Simulation summary

Q: What does PBEsol+D3(BJ) give for SnMgO2 (P21/m)?
A: The volume per atom is 15.3 Å³ per atom.

Task: estimate the DFT (PBEsol) result for rock-salt TiC (Fm$\bar{3}$m).
Answer: volume per atom 9.9 Å³ per atom
Experimentally, TiC (Fm-3m) has a volume of 10.13 Å³/atom (diffraction).

Q: What does PET-MAD-S 1.6 (machine-learned potential) give for trigonal GaAlAsSb (P3m1)?
A: The volume per atom is 25.9 Å³ per atom.

Q: What does DFT (PBE) give for trigonal ordered W$_{0.5}$Mo$_{0.5}$N (P$\bar{3}$m1) (biaxial ε$_∥$ = -1%, (0001) plane)?
A: The volume per atom is 10.0 Å³ per atom.